TlBaO6I in P312, #149
functional: DFT (PBEsol)
calculated band gap: 1.73 eV

InZnMg2 in Cmmm, #65
functional: r2SCAN meta-GGA
calculated band gap: 0.00 eV

PbCa4TeSe4 in I4/m, #87
functional: optB86b-vdW
calculated band gap: 1.61 eV

GaCdCuS3 in Cm, #8, -3% biaxial strain in the (001) plane
functional: DFT (PBEsol)
calculated band gap: 0.28 eV

GaBr2I in P63/mmc, #194
functional: MS2
calculated band gap: 1.32 eV

Cu2Sb-type MnAlGe in P4/nmm, +1% uniaxial strain along [001]
functional: r²SCAN+rVV10
calculated band gap: 0.00 eV
measured: unstrained MnAlGe (P4/nmm): band gap 0 eV (metallic, no gap)

RbAuO2 in Cmcm
functional: HSE06 hybrid DFT
calculated band gap: 3.28 eV

MoTlOCl4 in C2, -1.5% biaxial strain in the (100) plane
functional: PBEsol+SOC
remark: doubtful: the gap is so narrow that the bands may be crossed or inverted
calculated band gap: 0.13 eV

InCu2 in R3m, #160
functional: r²SCAN+D3(BJ)-ATM
calculated band gap: 0.00 eV

K3TeF in Pm-3m, #221
functional: DSH
calculated band gap: 4.35 eV

Al2Mg6Sr in P4/mmm, #123
functional: r2SCAN meta-GGA
calculated band gap: 0.00 eV

FeNiP in P-62m
functional: HSE06 hybrid DFT
calculated band gap: 0.00 eV

SnHf2 in Cmmm, #65
functional: r²SCAN-L
calculated band gap: 0.00 eV

Ba2LaBiO6 in Fm-3m
functional: HSE06 hybrid DFT
calculated band gap: 3.81 eV
measured: Ba2LaBiO6 (C2/m): band gap 1.6 eV (optical absorption)

La4Pd3O8 in I4/mmm, +0.8% biaxial strain in the (001) plane
functional: HSE06 hybrid DFT
calculated band gap: 0.00 eV

BiAgCs2Cl6 double perovskite in Fm-3m, #225, -0.8% biaxial strain in the (001) plane
functional: PBE0
calculated band gap: 3.48 eV
measured: unstrained BiAgCs2Cl6 (Fm-3m): band gap 2.8 eV (indirect)

VWAuPt in Pmmm, on the lattice of VWRhPt
functional: HSE06 hybrid DFT
calculated band gap: 0.00 eV

BSe in R-3m, #166, at 0.5 GPa
functional: HSE06+D3(BJ)
calculated band gap: 2.40 eV

Zr2PdAs3 in P-4m2
functional: r2SCAN meta-GGA
calculated band gap: 0.00 eV

AlIn4PAs4 in Imm2, #44
functional: HSE06 hybrid DFT
calculated band gap: 0.94 eV

VMgI4 in R-3m, #166, +3.6% uniaxial strain along [11-20], other dimensions held
functional: r²SCAN+D3(BJ)
calculated band gap: 2.10 eV

TiW4 in P-1
functional: LAK
calculated band gap: 0.00 eV

ScSrBa2 in P4mm, #99
functional: HSE06 hybrid DFT
calculated band gap: 0.00 eV

InPO4 in Cmcm, on the lattice of BiPO4
functional: HSE06 hybrid DFT
calculated band gap: 2.49 eV
measured: unstrained InPO4 (orthorhombic, Cmcm): band gap 4.5 eV